Computed values

MnCo2Ga3 [P4/mmm], under 8 GPa by PBEsol+DMFT → largest long-lived d-shell local moment in the paramagnetic state 2.130 Bohr magnetons, largest equal-time local magnetic moment of any d shell 2.694 Bohr magnetons
Pd3Au2Ga2 [C2/m] by vdW-DF2 → N(E) within ~0.2 eV of EF 0.376 states/eV per atom
RuPdGe2Si2 [R-3m] by r²SCAN → unit-cell parameter a 4.099 Å, lattice parameter c 20.26 Å, ρ_calc 6.911 g/cc, ⟨dNN⟩ 2.502 Å
Cs2ZnCl3F2 [Amm2], +0.5% axial strain in the [010] direction by OFR2 → N(E) within ~0.2 eV of EF 1.075 states/eV per atom
AgCuSnTe3 [P2_1/m], +0.8% axial strain in the [100] direction by GGA-PBEsol → V/N 25.3 Å^3/atom
In5AlP5Sb [P3m1] by PET-OMat-S (machine-learned potential) → ΔHf -0.22 eV per atom
CS14 [R-3m], at 4.5 GPa by HSE06+D3(BJ) → V/N 20.2 Å^3/atom [measured: CS14 (R-3m) at ambient pressure: volume = 25.30 Å³/atom (diffraction)]
Hf2Rh2GaAl [P-6m2] by HSE → softest optical mode frequency at q = 0 (negative if unstable) -49.40 cm⁻¹
La4Ga3Sn [Pmm2] by r²SCAN → V/N 29.2 Å^3/atom
Fe3Ni2 [R-3m] by HSE → ΔHf -0.04 eV per atom
Pd2CoSn [F-43m] by BEEF-vdW → ΔHf -0.16 eV per atom
La4AgS7 [C2/m], -1.2% (010) biaxial strain by GGA-PBEsol (remark: doubtful: a missing or small moment may come from starting with too little spin, or none) → N(E) within ~0.4 eV of EF 0.064 states/eV per atom
chalcopyrite MgSiP2, -3% axial strain in the [110] direction by GW (G0W0@r²SCAN) → theoretical direct band gap 2.320 eV [measured: unstrained MgSiP2 (chalcopyrite, I-42d): band gap = 2.03 eV]
Ti12CO3N2 [Cmm2] by r²SCAN → unit-cell parameter a 6.997 Å, unit cell dimension b 7.008 Å, lattice parameter c 9.075 Å, ρ_calc 4.944 g/cc, ⟨dNN⟩ 2.062 Å, min. Ti–1NN distance 2.038 Å
Pb2Sn2SeS3 [Cmmm], +0.5% axial strain in the [001] direction by r²SCAN → unit-cell parameter a 8.383 Å, unit cell dimension b 11.91 Å, lattice parameter c 4.223 Å, ρ_calc 6.515 g/cc, ⟨dNN⟩ 2.955 Å, min. Se–1NN distance 3.010 Å
ScPtAuCu [Pmmm], ε_biax = +2.25% in the (001) plane, all other strains zero by GGA-PBEsol → N(E) within ~0.2 eV of EF 0.634 states/eV per atom, mean magnitude of the group velocity on the Fermi surface 4.018 10⁵ m/s, strain-induced change in total energy 14.57 meV atom⁻¹, ⟨σ∥⟩ (tension positive) 7.160 GPa